Simulation summary

According to hybrid DFT (HSE06), Ba2MnCrO6 (space group P4/mmm) (remark: not the ground state) has a magnetization M of 0.50 μ_B/atom.

According to DFT-PBE, Ni2GeSi (space group Pmc21, no. 26) (-1.5% [010] uniaxial strain, lateral dimensions fixed) has a theoretical bandgap of 0.00 eV.

According to SevenNet-0 (machine-learned potential), Ni2Pt2SiGe3 (space group Pm, no. 6) has a lowest optical-branch frequency at the BZ center (negative for an imaginary mode) of 36.54 cm^-1.

According to vdW-DF-cx, Ti3ReS5Se3 (space group P3m1) (on the lattice of Mo3ReS5Se3) has a magnetization M of 0.00 μ_B/atom.

According to DFT-PBEsol, Ag2S (space group Cmcm) (+1.2% biaxial strain in the (100) plane) (remark: doubtful) has a static ε_r of 13.2. As measured, unstrained Ag2S (P21/c) has a static permittivity of 10 (300 K).

According to DFT-PBE, magnesium silicon nitride (MgSiN2) (space group P3m1, no. 156) has an elastic stiffness coefficient c33 of 313.6 GPa, an elastic stiffness coefficient c44 of 59.81 GPa, a Voigt-Reuss-Hill Poisson ratio ν_VRH of 0.268, an aggregate compressional wave velocity V_P of 9.282 km/s, a polycrystalline transverse sound velocity of 5.223 km/s and an elastic Debye temperature θ_D of 775.9 K. When MgSiN2 (Pna21) is measured, the Poisson's ratio is 0.246 (powder), the longitudinal speed of sound is 10.33 km/s (polycrystal), the transverse speed of sound is 5.99 km/s (polycrystal) and the Debye temperature is 900 K (polycrystal, from elastic constants).

According to DFT-PBE, Ti3NiSi8 (space group Cmmm) (remark: doubtful: it includes the strain energy of another functional's geometry) has a ΔE_f of -0.27 eV atom⁻¹.

At the HSE06@PBE level, SnHfZn2O6 (space group R3, no. 146) (uniaxial strain ε = +1% along [11-20]) shows a theoretical bandgap of 4.52 eV.

At the DFT-PBEsol level, GaCu2InO4 (space group P-3m1, no. 164) shows a modulus of rigidity (Hill average) of 43.65 GPa, a Hill Young's modulus E_H of 119.1 GPa, an elastic stiffness coefficient c11 of 188.5 GPa, an elastic stiffness coefficient c12 of 86.54 GPa and an elastic stiffness coefficient c13 of 111.2 GPa.

At the DFT (LDA) level, Sn6C5Ge (space group P3m1, no. 156) shows a ΔE_f of 0.84 eV atom⁻¹.

At the r2SCAN+D3(BJ) level, B2NP (space group Amm2, no. 38) (at 1 gigapascals) (remark: doubtful) shows a m_h* (harmonic average over directions) of 0.449 m0.

At the DFT-PBEsol level, Co3GeSnS2 (space group R-3m) shows a volume of 14.0 Å^3/atom.

According to DFT-PBEsol, SnInSc (space group F-43m, no. 216) (at the lattice parameters of ScAuSn) has a theoretical bandgap of 0.00 eV.

According to PET-MAD-S 1.6 (machine-learned potential), AgAlS2 (space group P3m1) (+2% uniaxial strain along [1-100]) has a volume of 18.5 Å^3/atom. As measured, unstrained AgAlS2 (P3m1) has a volume of 18.14 Å³/atom (diffraction).

At the DFT-PBE level, a two-dimensional structure of Sn3HfS8 shows an ionization potential (IP) of 6.83 eV.

At the optB88-vdW level, cuprous iodide (CuI) (space group R3m, no. 160) shows a volume of 27.9 Å^3/atom. Experiment gives CuI (F-43m) a volume of 29.08 Å³/atom (diffraction).

At the DFT-PBEsol level, trizinc diarsenide (Zn3As2) (space group Pn-3m, no. 224) (at 4 gigapascals) shows a volume of 18.9 Å^3/atom. Measurements on Zn3As2 (Pn-3m) at ambient pressure find a volume of 19.61 Å³/atom (diffraction).

At the DFT-PBEsol level, HAsTe3 (space group R-3, no. 148) shows a N(E) within ~0.2 eV of E_F of 0.467 states/eV per atom.

At the PET-OMAD-S (machine-learned potential) level, anti-Ruddlesden–Popper Bi2Ca4O shows a modulus of rigidity (Hill average) of 30.34 GPa, a Hill Young's modulus E_H of 74.80 GPa, an elastic stiffness coefficient c11 of 91.18 GPa, an elastic stiffness coefficient c12 of 31.35 GPa, an elastic stiffness coefficient c13 of 22.71 GPa and an elastic stiffness coefficient c33 of 84.78 GPa.

At the DFT (LDA) level, rock-salt scandium mononitride (remark: without LO-TO splitting) shows a highest optical phonon frequency at Γ of 318 cm^-1. Experimentally, ScN (Fm-3m) has a highest zone-centre phonon of 340.7 cm⁻¹ (film, spectroscopic ellipsometry).

According to SCAN, SnGeSi2O8 (space group P3m1, no. 156) (remark: doubtful: it includes the strain energy of another functional's geometry) has a ΔE_f of -2.17 eV atom⁻¹.

According to DFT-PBE, ScBaLiTeO6 (space group F-43m, no. 216) has an electron effective mass of 1.20 m0.

According to mBJ, TiO2 (space group P42/nmc) (on the lattice of HfO2) has an electron effective mass of 1.05 m0. In the lab, unstrained TiO2 (anatase, I41/amd) shows an electron mass of 1 m_e (smallest effective mass, slightly oxygen-deficient).

At the Stillinger-Weber (force field) level, CdHgZnTe3 (space group P3m1) shows a volume of 31.9 Å^3/atom.

At the DFT-PBEsol level, BaBrI (space group F-43m, no. 216) (at 2 gigapascals) shows a lowest optical-branch frequency at the BZ center (negative for an imaginary mode) of 94.22 cm^-1.

At the LAK level, zinc-blende ZnTe (-0.5% equibiaxial strain in (001)) shows an energy difference ΔE with respect to the unstrained lattice of 0.115 meV atom⁻¹ and a mean biaxial stress (tension positive) of -0.275 GPa.

At the PET-OMat-S (machine-learned potential) level, LiLa2RuO6 (space group P21/c) shows a volume of 12.6 Å^3/atom. Experimentally, LiLa2RuO6 (P21/c) has a volume of 12.20 Å³/atom (diffraction).

According to DFT (LDA), ZnMgO2 (space group Pmc21, no. 26) (uniaxial strain ε = +0.8% along [100]) (remark: doubtful) has a m_h* (harmonic average over directions) of 1.114 m0.

According to DFT (r2SCAN), calcite-type cadmium(II) carbonate (+1.5% (10-10) biaxial strain, out-of-plane dimension fixed) has a nearest-neighbor distance averaged over all atoms of 1.499 angstrom, a smallest first-neighbour distance of cadmium of 2.318 angstrom and a longest Cd–X distance (X = first-shell neighbor) of 2.341 angstrom.

According to hybrid DFT (HSE06), a sheet of SnSe2 has a theoretical minimum direct energy gap of 1.843 eV.

According to MACE-MPA-0 (machine-learned potential), CSi3O8 (space group C2/m, no. 12) has a volume of 8.1 Å^3/atom.

At the GFN1-xTB (tight binding) level, Chevrel-phase LiMo6Se8 (space group R-3) (-1.5% biaxial strain in the (0001) plane) shows a volume of 20.2 Å^3/atom.